TiSe (space group P6_3/mmc), uniaxially strained by -0.5% along [0001] by LDA => V/N 16.5 Å3/atom; vs observed: unstrained TiSe (P63/mmc): volume = 17.06 Å³/atom (diffraction)
PtRu2 (space group P6_3/mmc) by r2SCAN => electrical resistivity at 300 K 13.8 μΩ·cm
AlCo3Mn2 (space group Cmmm), biaxially strained by +2.25% in the (100) plane by PBEsol => magnetic moment 1.34 μ_B/atom
Ag7Ir (space group Fm-3m), biaxially strained by +1.5% in the (001) plane by CHGNet 0.3.0 (machine-learned potential) => minimum optical phonon frequency ω_min at the Γ point (imaginary modes negative) 52.69 cm⁻¹
As4S3O (space group P1), biaxially strained by -1.5% in the (001) plane by r2SCAN+D3(BJ) (remark: without LO-TO splitting) => ω_max(Γ) 547 cm⁻¹
NbAs (space group I4_1md) by r2SCAN => VRH shear modulus G 96.00 GPa, Young's modulus (Voigt–Reuss–Hill average) 242.8 GPa, elastic stiffness c11 292.0 GPa, elastic stiffness c12 142.2 GPa, elastic stiffness c13 115.3 GPa, elastic stiffness c33 234.4 GPa
Cu4Pd (space group I4/m) by MEAM (force field) => minimum optical phonon frequency ω_min at the Γ point (imaginary modes negative) 153.9 cm⁻¹
HfSiO4 (space group P63mc), on the lattice of TiSiO4 by PBEsol (remark: without LO-TO splitting) => ω_max(Γ) 1320 cm⁻¹; vs observed: unstrained HfSiO4 (I41/amd): highest zone-centre phonon = 1018 cm⁻¹ (Raman spectroscopy)
PbRb4P2 (space group R-3m) by r2SCAN (remark: without LO-TO splitting) => ω_max(Γ) 215 cm⁻¹
Ga4P2AsSb (space group P-4m2) by PBEsol => hole effective mass (harmonic mean over directions) 0.108 m0, VRH shear modulus G 43.13 GPa, Young's modulus (Voigt–Reuss–Hill average) 107.5 GPa, elastic stiffness c11 137.8 GPa, elastic stiffness c12 24.52 GPa
Zn6HfMg (space group P4/mmm) by rSCAN => near-Fermi-level density of states (DOS, window half-width ≈ 0.2 eV) 0.474 states/eV per atom
InS (space group R3m), biaxially strained by -1.2% in the (0001) plane by HSEsol => calculated minimum direct band gap 1.805 eV; vs observed: unstrained InS (orthorhombic, Pnnm): smallest direct gap = 2.58 eV (single crystal, 10 K, optical absorption)
InGa2P3 (space group Cmc21), +2.4% biaxial strain in the (100) plane, other dimensions held by GFN1-xTB (tight binding) => strain-induced change in total energy 13.69 meV atom⁻¹, average of the two in-plane principal stresses (tension taken as positive) 3.712 GPa
Sc4SiSeS2 (space group P2/m) by PET-OMat-S (machine-learned potential) (remark: without LO-TO splitting) => ω_max(Γ) 359 cm⁻¹
AlY3Sb4 (space group R3m) by WC => calculated minimum direct band gap 1.085 eV
Bi2Sn2STe4 (space group P-3m1) by LAK => average electron effective mass 0.15 m0
Cs5H3F2 (space group C2/m), (001) plane strained biaxially by +2.4%, remaining dimensions unchanged by PBEsol (remark: without LO-TO splitting) => ω_max(Γ) 621 cm⁻¹
In2CuSc3 (space group P4/mmm) by HSE12 => calculated energy band gap 0.00 eV
Bi2AgCuO4 (space group C2/m) by r2SCAN => highest Γ-point phonon frequency of the simulation cell 648.6 cm⁻¹, mixing energy relative to CuBiO2 and AgBiO2 in the C2/m structure -3.286 meV atom⁻¹
Sc2O3 (space group Pbcn) by DD-r2SCANH => calculated energy band gap 6.25 eV; vs observed: Sc2O3 (cubic, Ia-3): band gap = 6.0 eV
Sn2Cu2Ni (space group P-6m2) by LDA (remark: doubtful: it includes the strain energy of another functional's geometry) => formation energy from the elements -0.13 eV/atom
Ti2TaNbCu8 (space group C2/m), +2% biaxial strain in the (010) plane by HISS => near-Fermi-level density of states (DOS, window half-width ≈ 0.4 eV) 0.298 states/eV per atom, strain-induced change in total energy 11.16 meV atom⁻¹, average of the two in-plane principal stresses (tension taken as positive) 6.429 GPa
TiGeO4 (space group I-4m2), (110) plane strained biaxially by -3.6%, remaining dimensions unchanged by r2SCAN (remark: doubtful: two programs disagree under PBEsol) => strain-induced change in total energy 42.20 meV atom⁻¹
RuGe2 (space group C2/m) by LDA => formation energy from the elements -0.27 eV/atom
PbSiO4 (space group P2/c) by HSE06 => calculated minimum direct band gap 2.444 eV
InTi2NbB (space group P4/mmm) by HISS => near-Fermi-level density of states (DOS, window half-width ≈ 0.2 eV) 0.506 states/eV per atom
ZnMg5O6 (space group P-3m1) by PET-OMAD-S (machine-learned potential) => V/N 9.4 Å3/atom
Al4GaInP2As4 (space group Cm), (100) plane strained biaxially by +3%, remaining dimensions unchanged by HSE06 => calculated energy band gap 1.90 eV
Al2Zn2La (space group I4/mmm) by LDA => calculated energy band gap 0.00 eV
Cu2NiMo (space group P4mm) by r2SCAN => mean Fermi velocity ⟨vF⟩ 3.725 10⁵ m/s, direction-averaged ωp 5.587 eV, Drude ħω_p (ab-plane component) 6.283 eV, free-carrier plasma energy in the c direction 3.832 eV, orientationally averaged ρλ figure of merit 8.861 10⁻¹⁶ Ω m², (ρλ)_ab 7.332 10⁻¹⁶ Ω m²
InPd2Ti (space group Fm-3m) by GAM => calculated energy band gap 0.00 eV
TaAlSr2O6 (space group R-3), same cell size and shape as Ca2AlTaO6 by r2SCAN => calculated energy band gap 4.28 eV